Computed values

| Crystal | Space group | Case | Functional | Remark | Result | observed |
|---|---|---|---|---|---|---|
| AlGaO3 | Cm | (001) in-plane biaxial strain of +2.25% | PBE+D2 | - | computed energy band gap 3.02 eV | AlGaO3 (alloy, R-3c): band gap 6.45 eV (film, XPS energy-loss onset) |
| ZnSiSb2 | P3m1 | - | PET-OMAD-S (machine-learned potential) | - | single-crystal elastic constant C44 21.55 GPa; ν_VRH 0.335; longitudinal acoustic velocity (polycrystalline average) 3.901 km s⁻¹; speed of sound (shear waves, polycrystal) 1.945 km s⁻¹; Debye temperature from elastic constants 215.8 K | - |
| Pd5Ca | P6/mmm | (0001) in-plane biaxial strain of +1.6% | RPBE | - | N(E) within ~0.2 eV of E_F 0.971 states/eV per atom; strain energy 4.722 meV/atom; average in-plane stress (tensile positive) 2.499 GPa | - |
| Sn3ZnO4 | Pmm2 | - | r2SCAN+D3(BJ) | - | crystal density 5.919 g cm⁻³; avg. NN distance r_NN 2.096 Å; lattice parameter a 3.781 Å; b-axis length 7.613 Å; c 4.731 Å; mean Zn-site bond distance (CN = 4) 1.998 Å | - |
| Ti7C3N4 | I4mm | at p = 1.5 GPa | PBE | - | N(E) within ~0.4 eV of E_F 0.312 states/eV per atom | - |
| ZrO2 | P42/nmc | -1.2% biaxial strain in the (110) plane | rigid-ion Morse (force field) | doubtful | strain energy 7.615 meV/atom; average in-plane stress (tensile positive) -9.430 GPa | - |
| PdPb2O3 | Immm | - | PBE | - | atomic volume 16.1 Å³ per atom | - |
| RuTa | Pm-3m | in the ZrRu lattice | PBEsol | without LO-TO splitting | top zone-centre optical mode 98 1/cm | - |
| AgCuCl2 | P3m1 | -2.4% biaxial strain in the (0001) plane | PBE | without LO-TO splitting | top zone-centre optical mode 249 1/cm | - |
| Al2ScYO6 | P-3m1 | (10-10) in-plane biaxial strain of +0.5% | PET-OMat-S (machine-learned potential) | - | strain energy 0.511 meV/atom; average in-plane stress (tensile positive) 1.431 GPa | - |
| ordered Mg0.5Zn0.5SnO3 | R3 | (0001) in-plane biaxial strain of +1.5% | r2SCAN+D3(BJ) | - | directionally averaged hole effective mass (harmonic mean) 2.064 m0 | - |
| Ni2Co2RuSi10 | I4mm | at p = 4 GPa | PBE | - | N(E) within ~0.4 eV of E_F 0.278 states/eV per atom | - |